Simulation summary

hexagonal HfCo₆Ge₄Si₂ in P6̄m2 | r2SCAN | average volume per atom 12.4 A^3/atom
SnGe3Te4 in C2/m, -1.6% uniaxial strain along [001] | PET-MAD-S 1.6 (machine-learned potential) | average volume per atom 27.9 A^3/atom
CdI2-type magnesium iodide, +2.4% biaxial strain in the (0001) plane | r2SCAN+D3(BJ) | average volume per atom 35.6 A^3/atom; vs lab value: unstrained MgI2 (P-3m1): volume = 34.18 Å³/atom (150 K, diffraction)
cubic perovskite AgMgF₃ in Pm3̄m | PET-MAD-S 1.6 (machine-learned potential) | average volume per atom 11.9 A^3/atom
WMo2N3 in P-6m2, -2% biaxial strain in the (11-20) plane | PET-OMat-S (machine-learned potential) | average volume per atom 9.9 A^3/atom
orthorhombic Hf₃Ni₂Si₃ in Cmcm, -0.8% biaxial strain in the (010) plane | SevenNet-0 (machine-learned potential) | average volume per atom 15.2 A^3/atom; vs lab value: unstrained Hf3Ni2Si3 (Cmcm): volume = 15.35 Å³/atom (diffraction)
3R-calcium digermanide in R3̄m | PBEsol | average volume per atom 23.4 A^3/atom
ScBiO3 in Cc, -2.4% biaxial strain in the (100) plane | PET-MAD-S 1.6 (machine-learned potential) | average volume per atom 13.3 A^3/atom; vs lab value: unstrained ScBiO3 (C2): volume = 13.73 Å³/atom (diffraction)